First-principles data

At the DFT-LDA level, tetragonal PbTiO3 (pressure: 8 GPa) shows a cell volume per atom of 11.4 A^3/atom. As measured, PbTiO3 (P4mm) at ambient pressure has a volume of 12.66 Å³/atom (90 K, diffraction).
At the PET-OMat-S (machine-learned potential) level, Hf2Zr2CN3 (R3m) shows a single-crystal elastic constant C44 of 160.2 GPa.